Simulation summary

Ge3S2Se2Te2 (P3m1), on the lattice of Hf3S2Se2Te2 / r2SCAN+rVV10 / minimum optical phonon frequency ω_min at the Γ point (imaginary modes negative): 14.22 cm-1
SiTe2 (Ibam), +0.75% biaxial strain in the (001) plane / vdW-DF-cx / minimum optical phonon frequency ω_min at the Γ point (imaginary modes negative): 56.63 cm-1
GeO2 (I-4m2) / r2SCAN+D3(BJ) / minimum optical phonon frequency ω_min at the Γ point (imaginary modes negative): 13.74 cm-1 / direction-averaged optical dielectric constant: 2.521 / orientationally averaged refractive index in the long-wavelength limit: 1.588 / signed birefringence (n_ε − n_ω): -0.004 [experiment: GeO2 (P42/mnm): electronic permittivity = 4.4 (along c); GeO2 (amorphous): refractive index = 1.607 (at 589 nm); GeO2 (hexagonal, P3121): size of the birefringence = 0.04]
MoP (Cmcm) / SevenNet-l3i5 (machine-learned potential) / minimum optical phonon frequency ω_min at the Γ point (imaginary modes negative): -94.23 cm-1
YbPd2Si2 (I4/mmm) / r²SCAN / minimum optical phonon frequency ω_min at the Γ point (imaginary modes negative): 98.71 cm-1
Pd2Cu3In3 (P-62m), on the lattice of Pd2Au3In3 / PBEsol / minimum optical phonon frequency ω_min at the Γ point (imaginary modes negative): 52.44 cm-1
LaLuNb2O8 (I-4) / PBEsol / minimum optical phonon frequency ω_min at the Γ point (imaginary modes negative): 89.52 cm-1 / direction-averaged optical dielectric constant: 4.912 / orientationally averaged refractive index in the long-wavelength limit: 2.216 / signed birefringence (n_ε − n_ω): -0.065
Ca2LaBiO6 (C2/m) / MACE-MPA-0 (machine-learned potential) / minimum optical phonon frequency ω_min at the Γ point (imaginary modes negative): -31.35 cm-1
ordered In0.25Al0.75Sb (Pmm2) / PBEsol / minimum optical phonon frequency ω_min at the Γ point (imaginary modes negative): 43.31 cm-1
InGa3AsBi3 (R3m) / PET-OMAD-S (machine-learned potential) / minimum optical phonon frequency ω_min at the Γ point (imaginary modes negative): 18.67 cm-1
pyrochlore Lu2Ti2O7, +1% biaxial strain in the (001) plane / r2SCAN+D3(BJ)-ATM / minimum optical phonon frequency ω_min at the Γ point (imaginary modes negative): -28.66 cm-1 / direction-averaged optical dielectric constant: 5.479 / orientationally averaged refractive index in the long-wavelength limit: 2.341 / signed birefringence (n_ε − n_ω): -0.015
Sr4SnPbO8 (C2/m), on the lattice of Sr4TiSnO8 / r²SCAN / minimum optical phonon frequency ω_min at the Γ point (imaginary modes negative): -92.83 cm-1 / direction-averaged optical dielectric constant: 3.844 / orientationally averaged refractive index in the long-wavelength limit: 1.961
Cs3Ag2Br (P4/mmm), on the lattice of Cs3Ag2I / rev-vdW-DF2 / minimum optical phonon frequency ω_min at the Γ point (imaginary modes negative): 28.51 cm-1
antiperovskite La3InO (Pm-3m), +1.5% uniaxial strain along [110] / PBEsol / minimum optical phonon frequency ω_min at the Γ point (imaginary modes negative): 82.11 cm-1
3R-WS2 (R3m), +3.6% shear strain between [11-20] and [1-100] / HSE06+D3 / minimum optical phonon frequency ω_min at the Γ point (imaginary modes negative): 306.4 cm-1
CaIr2SiGe (I4mm) / SevenNet-l3i5 (machine-learned potential) / minimum optical phonon frequency ω_min at the Γ point (imaginary modes negative): 112.9 cm-1